Calculated properties

[PBEsol] NbMo4Si (Amm2): volume = 15.1 Å³/atom
[PBEsol] HfRhPdCu (Pmmm): volume = 14.6 Å³/atom
[r2SCAN] BaCaNi2Si2 (P4mm): volume = 23.4 Å³/atom
[r2SCAN] In2Al3PAs4 (I-4m2), at 8 GPa: volume = 22.3 Å³/atom
[HSE12s+SOC] YZr3Al8 (P3m1): volume = 18.2 Å³/atom
[r2SCAN] Ti3RhCo2 (P4/mmm) (remark: doubtful): volume = 13.8 Å³/atom
[BEEF-vdW] AgCuHgGeSe4 (I-4): volume = 26.5 Å³/atom
[r2SCAN-L] TaWN (P31m): volume = 13.0 Å³/atom
[MACE-MPA-0 (machine-learned potential)] TlAlS2 (C2/c) (remark: doubtful: it relaxed to a cell whose proportions differ from the given one's by over 8%): volume = 28.1 Å³/atom
[r2SCAN] ordered Mg0.75Zn0.25Se (R-3m), at 5 GPa: volume = 18.8 Å³/atom
[SCAN+rVV10] BaSnF6 (Fm-3m): volume = 23.4 Å³/atom
[PBEsol] Sn2Si3C4Ge (P3m1), under uniaxial strain of +1% in the [11-20] direction: volume = 14.5 Å³/atom
[rev-vdW-DF2] GeNb2GaSb2 (P-4m2): volume = 19.7 Å³/atom
[r2SCAN] cassiterite (SnO2), -2% biaxial strain parallel to (110): volume = 11.8 Å³/atom [measured: unstrained SnO2 (P42/mnm): volume = 11.91 Å³/atom (diffraction)]
[rVV10] SrBi2S4 (R-3m): volume = 27.2 Å³/atom
[r2SCAN] Cs2KTlCl6 (Fm-3m): volume = 34.2 Å³/atom
[r2SCAN+SOC] TaNb2Au6 (R-3m), at 4 GPa: volume = 16.8 Å³/atom
[r2SCAN] ScNb2B6 (P6/mmm): volume = 9.4 Å³/atom
[r2SCAN] Ca3Se2Te (P-3m1), at 2 GPa: volume = 27.2 Å³/atom
[r2SCAN+SOC] CsPbTlCl6 (P312), +1% biaxial strain parallel to (11-20): volume = 38.3 Å³/atom
[PBEsol] AgCuZnGeTe4 (I-4): volume = 28.1 Å³/atom
[r2SCAN] K4AgCl5 (R-3m): volume = 28.6 Å³/atom
[MACE-MPA-0 (machine-learned potential)] LiSr2AgSb2 (P-6m2): volume = 28.2 Å³/atom
[r2SCAN] LiHfIrSn (F-43m): volume = 16.6 Å³/atom
[vdW-DF3-opt2] NbPd2 (C2/m): volume = 15.6 Å³/atom
[SG4] Cd2Hg3STe4 (Cm): volume = 32.4 Å³/atom
[optB88-vdW] Ba3Sn2S7 (I4/mmm): volume = 27.9 Å³/atom [measured: Ba3Sn2S7 (P21/c): volume = 28.70 Å³/atom (diffraction)]
[PBEsol] In5Al2P4As3 (R3m), +2.4% biaxial strain parallel to (0001): volume = 25.9 Å³/atom
[HSE06] CoNiCu4 (P4/mmm) (remark: doubtful): volume = 11.9 Å³/atom
[r2SCAN+SOC] SrMg2PtPb (Fmm2): volume = 25.1 Å³/atom
[r2SCAN+rVV10] CdZnSnSe4 (I-4): volume = 26.8 Å³/atom
[PET-OMat-S (machine-learned potential)] Sr2HfS4 (I4/mmm): volume = 26.1 Å³/atom